First-principles data

Si8Ge3C3Sn2 (Pm) / WC / density of states within about 0.4 eV of the Fermi energy: 0.133 states/eV per atom
Fe4IrMnSi2 (P-4m2) / PBEsol+DMFT / largest paramagnetic-state d-shell local moment at long times: 2.292 μ_B / largest equal-time local magnetic moment of any d shell: 2.576 μ_B
Mo4Al2Nb3 (P-3m1), uniaxially strained by -1.5% along [1-100] / r2SCAN / average volume per atom: 16.3 A^3/atom
ZrB12 (Fm-3m), -1.2% biaxial strain in the (111) plane / OFR2 / average volume per atom: 7.7 A^3/atom [measured: unstrained ZrB12 (Fm-3m): volume = 7.82 Å³/atom (293 K, diffraction)]
Ti2CaBaO6 (Pmm2), ε_biax = -2.4% in the (100) plane / GW (G₀W₀@r²SCAN) / calculated min. direct gap: 3.676 eV
RhThP (F-43m) / MACE-MPA-0 (machine-learned potential) (remark: without LO-TO splitting) / top zone-centre optical mode: 172 cm-1
Ga2BaGeO6 (R3), R3 site ordering, fraction of unlike pairs = 67% / HSE06 / volumetric mass density: 5.306 g/cm^3 / mean nearest-neighbor separation: 1.993 Å
MoNi4 (I4/m), -1.5% uniaxial strain along [110] / SCAN+rVV10 / density of states within about 0.2 eV of the Fermi energy: 0.984 states/eV per atom
PtCo2Fe5 (R3m) / EAM (force field) / Hill-averaged shear modulus GH: 83.46 GPa / Young's modulus (Voigt–Reuss–Hill average): 222.1 GPa / elastic constant C11: 365.6 GPa / elastic constant C12: 160.5 GPa / elastic constant C13: 129.9 GPa / elastic constant C33: 394.1 GPa
TiAl2 (I41/amd), +2% biaxial strain in the (001) plane / MEAM (force field) / average volume per atom: 16.8 A^3/atom [measured: unstrained TiAl2 (Cmmm): volume = 16.09 Å³/atom (diffraction)]
PbHgBeSe4 (Ama2) / r2SCAN / density of states within about 0.4 eV of the Fermi energy: 0.328 states/eV per atom / total-energy difference E − E(ordered I-4): 42.99 meV/atom
NbS3-I (P-1), -0.8% biaxial strain in the (001) plane / rev-vdW-DF2 / calculated electronic band gap: 0.16 eV [measured: unstrained NbS3 (P-1): band gap = 1.0 eV (photoconduction edge)]